Computed values

formula  symmetry  case  theory  remark  ω_max(Γ) [cm-1]  measured
O2Ti  P42/nmc  cell parameters taken from ZrO2  GGA-PBEsol  without LO-TO splitting  562  unstrained O2Ti (rutile, P42/mnm): highest zone-centre phonon 826 cm⁻¹ (Raman)
Cu7InO4  C2/m  biaxial ε∥ = +0.75%, (001) plane  GGA-PBEsol  without LO-TO splitting  651  -
InScO3  P63/mmc  -  SevenNet-0 (machine-learned potential)  without LO-TO splitting  599  -
2H-AsIn  -  -  GGA-PBE  without LO-TO splitting  201  AsIn (P63mc): highest zone-centre phonon 217.2 cm⁻¹ (nanostructure, 78 K, Raman scattering)
CrSe2  P63/mmc  biaxial ε∥ = +1%, (0001) plane  DFT-LDA  without LO-TO splitting  411  -
ordered Zn0.5Hg0.5Se0.5Te0.5  P3m1  cell parameters taken from CdHgSeTe  MACE-MPA-0 (machine-learned potential)  without LO-TO splitting  157  -
Ba2O6SnTi  Fm-3m  -  GGA-PBEsol  without LO-TO splitting  751  -
rock-salt InSb  Fm-3m  -  r2SCAN meta-GGA  without LO-TO splitting  101  InSb (zinc blende, F-43m): highest zone-centre phonon 180 cm⁻¹ (Raman spectroscopy)